Computed values

| formula | symmetry | lab value | functional | remark | highest optical phonon frequency at Γ [cm-1] |
|---|---|---|---|---|---|
| rock-salt KCl | Fm-3m | highest zone-centre phonon = 145.4 cm⁻¹ | r2SCAN+rVV10 | without LO-TO splitting | 155 |
| α-Sn | Fd3̄m, No. 227 | Sn (alpha (diamond cubic), Fd-3m): highest zone-centre phonon = 196.7 cm⁻¹ (film, 300 K, Raman mapping) | HSE06+D3 | without LO-TO splitting | 204 |
| MnWO4 | P2/c | highest zone-centre phonon = 885 cm⁻¹ (Raman and IR spectroscopy) | revTPSS | without LO-TO splitting | 795 |
| Ca(OH)2 | P-3m1 | highest zone-centre phonon = 3645 cm⁻¹ (brucite type, powder, infrared spectroscopy) | SCAN | without LO-TO splitting | 3778 |